Simulation summary

formula  symmetry  expt.  method  result
cubic Ga12PtTb4  Im-3m  -  DFT (r2SCAN)  percentage of the positive CTE contribution offset by negative-Grüneisen modes at 300 K (r2SCAN) 0.00 %; r2SCAN full-QHA average linear CTE at 300 K 16.2 ppm/K; r2SCAN thermal pressure coefficient in the high-temperature limit 4.02 MPa/K
orthorhombic ZnAg4  Pnma  -  DFT (r2SCAN)  percentage of the positive CTE contribution offset by negative-Grüneisen modes at 300 K (r2SCAN) 0.00 %; r2SCAN full-QHA average linear CTE at 300 K 26.0 ppm/K; abs(mean αL − 21 × 10⁻⁶/K) at 300 K (r²SCAN) 0.5 ppm/K
FeAlN2  Pna21  -  DFT (r2SCAN)  percentage of the positive CTE contribution offset by negative-Grüneisen modes at 300 K (r2SCAN) 9 %
triclinic BeB2O4  P-1  -  DFT (r2SCAN)  percentage of the positive CTE contribution offset by negative-Grüneisen modes at 300 K (r2SCAN) 4 %; r2SCAN full-QHA average linear CTE at 300 K 3.0 ppm/K
Gd3GaO6  Cmc21  linear thermal expansion coefficient 9.76 10⁻⁶/K (polycrystal, 298 to 1273 K, high-temperature X-ray diffraction)  DFT (r2SCAN)  percentage of the positive CTE contribution offset by negative-Grüneisen modes at 300 K (r2SCAN) 0.00 %; r2SCAN full-QHA average linear CTE at 300 K 8.9 ppm/K
phenacite (Be2SiO4)  -  linear thermal expansion coefficient 6.4 10⁻⁶/K (phenacite)  DFT (r2SCAN)  percentage of the positive CTE contribution offset by negative-Grüneisen modes at 300 K (r2SCAN) 4 %; r2SCAN full-QHA average linear CTE at 300 K 3.1 ppm/K
triclinic Zr3Lu4O12  P-1  -  DFT (r2SCAN)  percentage of the positive CTE contribution offset by negative-Grüneisen modes at 300 K (r2SCAN) 7 %; r2SCAN full-QHA average linear CTE at 300 K 6.3 ppm/K
ScIr(BO3)2  R-3  -  DFT (r2SCAN)  percentage of the positive CTE contribution offset by negative-Grüneisen modes at 300 K (r2SCAN) 3 %; r2SCAN full-QHA average linear CTE at 300 K 3.9 ppm/K